First-principles data

Na$_2$Mg$_2$Si$_2$O$_7$ (P$\bar{3}$1m) by DFT-r2SCAN -> atomic volume 10.6 Å³ per atom
Mg2ScSn (P4/mmm), -1.2% biaxial strain in the (001) plane by vdW-DF-cx -> atomic volume 21.0 Å³ per atom
Mg$_4$Zn$_2$GeO$_8$ (I4/mmm) by DFT (LDA) (remark: doubtful: it includes the strain energy of another functional's geometry) -> excess enthalpy over a mechanical mixture of Fm$\bar{3}$m Mg$_6$GeO$_8$ and Fm$\bar{3}$m Zn$_6$GeO$_8$ -5.497 meV per atom
La$_3$PAs$_2$ (Immm) by MS1 -> atomic volume 29.0 Å³ per atom
Nd2O3 (C2/m) by DFT-PBEsol -> maximum site-projected spin moment 2.836 μ_B [experiment: Nd2O3 (trigonal A-type, P-3m1): ordered moment = 1.87 μB (ceramic, for Nd, 0.28 K, neutron powder diffraction)]
Hf4Pt3NiGe4 (R3m) by DFT-PBEsol -> Debye temperature Θ$_D$ from the average sound velocity 296.9 K
Ac$_2$AlInTe$_4$ (Pm) by DFT (LDA) -> electron effective mass m* 0.30 m₀
CsYSe$_2$ (R$\bar{3}$m) by DFT-r2SCAN -> atomic volume 32.6 Å³ per atom
D019 Ti$_3$Ga (P6$_3$/mmc) by DFT (LDA) -> formation energy from the elements -0.37 eV per atom
CaZnGeH (P4/nmm) by MACE-MPA-0 (machine-learned potential) -> atomic volume 16.8 Å³ per atom
Na$_2$CaGeCl$_6$ (R3), -0.75% (0001) biaxial strain by DFT-r2SCAN -> static dielectric constant ε$_0$ 14.2
C15 ZrCo$_2$, -1.6% axial strain in the [001] direction by EAM (force field) -> elastic strain energy 1.509 meV per atom, σ$_{uniaxial}$ (tensile > 0) -2.168 GPa
Al$_3$BP$_3$Sb (P3m1) by r2SCAN+SOC -> theoretical band gap E$_g$ 0.00 eV
Ba$_2$LaNbO$_6$ (R$\bar{3}$), +1.6% equibiaxial strain in (0001), other strain components zero by DFT-PBEsol -> theoretical band gap E$_g$ 3.17 eV
Cr (Pm-3n) by DFT-r2SCAN -> density of electronic states g(E) within roughly 0.4 eV on either side of the Fermi level 0.723 states/eV per atom
CaMg3Ge8 (R-3m) by DFT-PBEsol -> incompressibility 55 GPa
B2 strontium monoxide by rigid-ion Morse (force field) -> relative energy (rocksalt phase = 0) 138.6 meV per atom
Ba2ZrTiO6 (Fm-3m) by DFT-HSE06 -> theoretical band gap E$_g$ 3.90 eV [experiment: Ba2ZrTiO6 (alloy, Pm-3m): band gap = 3.3 eV (diffuse reflectance)]
Li3TaS4 (P-43m) by WC -> theoretical smallest direct gap 3.454 eV
Ba2SrO3 (Immm) by BEEF-vdW (remark: doubtful) -> orientationally averaged effective hole mass (harmonic average) 1.047 m₀
LiCuGa$_2$Se$_4$ (I$\bar{4}$), +0.75% axial strain in the [110] direction by DFT-PBEsol (remark: without LO-TO splitting) -> highest Γ-point phonon frequency 368 cm⁻¹
Ta$_2$PtPd (Cmmm) by TM -> density of electronic states g(E) within roughly 0.2 eV on either side of the Fermi level 0.645 states/eV per atom, ⟨v$_F$⟩ 5.394 10⁵ m/s
RhAl$_3$S$_6$ (R$\bar{3}$), +0.8% axial strain in the [0001] direction by DFT (LDA) -> elastic strain energy 0.317 meV per atom, σ$_{uniaxial}$ (tensile > 0) 0.772 GPa
Sn2O3 (R-3), -1.2% biaxial strain in the (0001) plane by r2SCAN+rVV10 -> frequency of the lowest Γ-point optical mode (negative values denote imaginary frequencies) 118.2 cm⁻¹